Computed values

ordered SnSe0.2Te0.8 (I4/mmm, tetragonal)
functional: MACE-MPA-0 (machine-learned potential)
C44: 10.78 GPa
Poisson's ratio (Hill): 0.278
aggregate compressional wave velocity V_P: 3.241 km/s
transverse wave speed c_T in a polycrystalline solid: 1.796 km/s
Debye temperature (elastic): 188.2 K

ordered InP0.8As0.2 (I-4, tetragonal)
functional: GFN1-xTB (tight binding)
C44: 29.31 GPa
Poisson's ratio (Hill): 0.345
Vickers hardness (empirical model): 3.375 GPa
aggregate compressional wave velocity V_P: 4.443 km/s
transverse wave speed c_T in a polycrystalline solid: 2.163 km/s
Debye temperature (elastic): 241.6 K

Fe2CoNi (P4/mmm)
functional: EAM (force field)
C44: 116.1 GPa
Poisson's ratio (Hill): 0.345

ordered Hg0.25Mg0.75S (P3m1, trigonal)
functional: SevenNet-0 (machine-learned potential)
C44: 17.35 GPa
Poisson's ratio (Hill): 0.339
aggregate compressional wave velocity V_P: 4.656 km/s
transverse wave speed c_T in a polycrystalline solid: 2.297 km/s
Debye temperature (elastic): 265.9 K

Ga4Al2PAs5 (P3m1)
functional: MACE-MPA-0 (machine-learned potential)
C44: 29.47 GPa
Poisson's ratio (Hill): 0.299
Vickers hardness (empirical model): 5.350 GPa
aggregate compressional wave velocity V_P: 5.295 km/s
transverse wave speed c_T in a polycrystalline solid: 2.834 km/s
Debye temperature (elastic): 330.6 K

chalcopyrite CuInTe2
functional: PET-OMAD-S (machine-learned potential)
C44: 25.77 GPa
Poisson's ratio (Hill): 0.333
aggregate compressional wave velocity V_P: 3.467 km/s
transverse wave speed c_T in a polycrystalline solid: 1.735 km/s
Debye temperature (elastic): 187.0 K
measured: Poisson's ratio = 0.313, longitudinal speed of sound = 3.52 km/s (at room temperature, by ultrasonic pulse-echo, on a polycrystal), transverse speed of sound = 1.85 km/s (at room temperature, by ultrasonic pulse-echo, on a polycrystal), Debye temperature = 195.1 K (T to 0 K limit)

iridium cobalt silicide (IrCo3Si4) (R3, rhombohedral)
functional: GFN1-xTB (tight binding)
C44: 67.26 GPa
Poisson's ratio (Hill): 0.337
aggregate compressional wave velocity V_P: 5.629 km/s
transverse wave speed c_T in a polycrystalline solid: 2.790 km/s
Debye temperature (elastic): 403.2 K

yttrium scandium indium nitride (Y2Sc4InN7) (R3m, rhombohedral)
functional: PET-MAD-S 1.6 (machine-learned potential)
C44: 118.9 GPa
Poisson's ratio (Hill): 0.206
aggregate compressional wave velocity V_P: 7.972 km/s
transverse wave speed c_T in a polycrystalline solid: 4.853 km/s
Debye temperature (elastic): 689.5 K

2H-AsIn
functional: SevenNet-l3i5 (machine-learned potential)
C44: 19.69 GPa
Poisson's ratio (Hill): 0.312
Vickers hardness (empirical model): 3.238 GPa
aggregate compressional wave velocity V_P: 3.838 km/s
transverse wave speed c_T in a polycrystalline solid: 2.006 km/s
Debye temperature (elastic): 216.1 K
measured: AsIn (F-43m): Poisson's ratio = 0.28 (polycrystal), Knoop hardness = 380 kgf/mm², or 3.73 GPa (25 g load, orientation-dependent), longitudinal speed of sound = 4.2 km/s, transverse speed of sound = 2.35 km/s, Debye temperature = 262 K

B2MgO6Ti (R-3, rhombohedral)
functional: SevenNet-0 (machine-learned potential)
C44: 51.05 GPa

C2CoNiO6 (R-3, rhombohedral)
functional: PET-OMat-S (machine-learned potential)
C44: 51.77 GPa

FePd6Ag (P4/mmm)
functional: PET-OMat-S (machine-learned potential)
C44: 77.02 GPa
Poisson's ratio (Hill): 0.346
aggregate compressional wave velocity V_P: 4.394 km/s
transverse wave speed c_T in a polycrystalline solid: 2.131 km/s
Debye temperature (elastic): 287.4 K